DFT results

| compound | symmetry | system | theory | remark | result | measured |
|---|---|---|---|---|---|---|
| HfTaSi | Pnma | - | DFT-PBEsol | - | density 12.46 g/cm3; mean distance to the closest neighbouring atom 2.628 Å; a-axis lattice constant 6.914 Å; unit-cell parameter b 3.572 Å; c-axis lattice parameter 8.362 Å; avg. NN distance at the Ta site (6 neighbors) 2.668 Å | - |
| BiVO4 | Cmmm | - | DFT-PBE | - | formation energy -1.65 eV per atom | - |
| Mo2Co | Fm-3m | - | DFT-PBE | - | average DOS within approximately ±0.2 eV of the Fermi level 1.365 states/eV per atom; Fermi velocity averaged over the Fermi surface 3.207 10⁵ m/s | - |
| Ge1 O2 Sn1 | P4mm | - | rev-vdW-DF2 | - | mean atomic volume 16.0 Å³/atom | - |
| LaGa2 | P6/mmm | on the lattice of SrGa2 | revPBE | - | average DOS within approximately ±0.2 eV of the Fermi level 0.575 states/eV per atom; Fermi velocity averaged over the Fermi surface 4.780 10⁵ m/s | - |
| alpha-molybdenum digermanide | - | [100] axis strained uniaxially by +2.4% | PET-OMAD-S (machine-learned potential) | - | ΔE vs. the undeformed cell 5.369 meV/atom; tension-positive uniaxial stress 4.779 GPa | - |
| Ba1 Sr1 Te6 Zr2 | P-6m2 | - | optB88-vdW | - | mean atomic volume 34.8 Å³/atom | - |
| Cd1 Ge1 Sc1 | P63mc | - | PET-OMAD-S (machine-learned potential) | - | elastic constant C44 47.62 GPa; Poisson's ratio (Hill) 0.372 | - |
| Cl1 Li1 O3 | P21/m | - | TPSS | - | m_e* 3.60 m0 | - |
| Co1 Pd1 Si2 | Pmc21 | - | PET-OMat-S (machine-learned potential) | - | formation energy -0.53 eV per atom | - |
| Bi1 In3 Se2 Te4 | Imm2 | - | PW91 | doubtful: it includes the strain energy of another functional's geometry | formation energy -0.17 eV per atom | - |
| Mo1 Se6 Ta1 V2 | R3 | (0001)-plane biaxial strain: +1.5% | revTPSS | doubtful: the average over energy may be far from the value at the Fermi level itself, and can even change the other way | spin polarisation near the Fermi level 14.68 % | - |
| γ-copper monoiodide | - | (111)-plane biaxial strain: -2.25% | DFT-PBEsol | - | a-axis lattice constant 5.893 Å; density 6.188 g/cm3; mean distance to the closest neighbouring atom 2.552 Å; minimum distance from I to its nearest neighbors 2.552 Å; distance from iodine to the furthest atom in its first coordination sphere 2.554 Å; out-of-plane strain ε_⊥ for the (111) orientation 1.939 % | unstrained CuI (F-43m): a = 6.09 Å (300 K); unstrained CuI (cubic, F-43m): density 5.67 g/cm³ (298 K) |
| Ca2 O6 Ti1 Zr1 | Fm-3m | - | DFT-r2SCAN | - | calculated E_g^dir 2.969 eV | - |
| boron nitride (BN) | P-6m2 | - | PBE+D2 | without LO-TO splitting | maximum zone-center phonon frequency (no LO-TO splitting) 1362 cm⁻¹ | BN (hexagonal, AA' stacking, P63/mmc): highest zone-centre phonon 1367 cm⁻¹ (infrared spectroscopy) |
| Ca1 Hf1 Na1 Nb1 O6 | F-43m | - | DFT (LDA) | - | mean atomic volume 12.6 Å³/atom | - |
| Mg3H4O5 | P-3m1 | -2% uniaxial strain along [1-100] | r2SCAN+D3(BJ) | - | calculated band gap 4.92 eV | - |
| Ag2 Nb1 O6 Ta1 | R3 | - | DFT-PBEsol | - | calculated E_g^dir 1.833 eV | - |
| matlockite (PbFCl) | P4/nmm | - | DFT-PBE | doubtful | orientationally averaged effective hole mass (harmonic average) 0.951 m0 | - |
| Ga1 In3 S1 Se3 | P3m1 | (0001)-plane biaxial strain: +0.8% | PBE+D3(BJ) | - | out-of-plane strain ε_⊥ for the (0001) orientation -0.502 % | - |
| Cd3Zn3As4 | P-42m | - | DFT-r2SCAN | - | mean atomic volume 23.0 Å³/atom | - |
| Cd5 S1 Se4 | R3m | (001)-plane biaxial strain: +3% | DFT-HSE06 | doubtful: the step to a band edge, which was taken from another method's bands, may not hold here | calculated band gap 1.44 eV | - |
| Hf8Si7Ge | Fmmm | on the lattice of Ti8Si7Ge | DFT-r2SCAN | - | average DOS within approximately ±0.4 eV of the Fermi level 0.340 states/eV per atom | - |
| hexagonal zinc telluride | P63mc | - | bond-order (force field) | - | elastic constant C44 19.40 GPa; Poisson's ratio (Hill) 0.337; longitudinal wave velocity of the polycrystalline aggregate 3.868 km s⁻¹; polycrystalline shear wave velocity 1.916 km s⁻¹; Debye characteristic temperature from elastic data 212.4 K | ZnTe (F-43m): Poisson's ratio 0.3 (isotropic average of measured elastic constants), longitudinal speed of sound 3.8 km/s (298 K); ZnTe (zincblende, F-43m): Debye temperature 223 K (from elastic constants, low-temperature limit) |
| Hf3 S4 Se2 | P3m1 | - | LDA (VWN) | - | orientationally averaged effective hole mass (harmonic average) 0.278 m0 | - |
| BaAl4 | I4/mmm | at 4 GPa | optB86b-vdW | - | average DOS within approximately ±0.2 eV of the Fermi level 0.257 states/eV per atom | - |
| calcite-type zinc(II) carbonate | - | (10-10)-plane biaxial strain: -3% | HSE06@PBE | - | calculated E_g^dir 6.764 eV | - |
| NbWMo2Ge8 | Pmmm | - | DFT-PBE | - | average DOS within approximately ±0.4 eV of the Fermi level 0.313 states/eV per atom | - |
| Al4 Rh1 Ru3 | Im-3m | - | PET-OMat-S (machine-learned potential) | - | lowest zone-centre optic mode frequency (negative when imaginary) 107.4 cm⁻¹ | - |
| yttrium(III) nitride (YN) | Fm-3m | using the InN cell parameters | DFT-r2SCAN | without LO-TO splitting | maximum zone-center phonon frequency (no LO-TO splitting) 290 cm⁻¹ | - |
| Au1 Na3 O1 | Pm-3m | - | DFT-HSE06 | - | calculated band gap 1.78 eV | - |
| hafnium zirconate (HfZrO4) | Pban | - | RPBE | - | mean atomic volume 11.8 Å³/atom | - |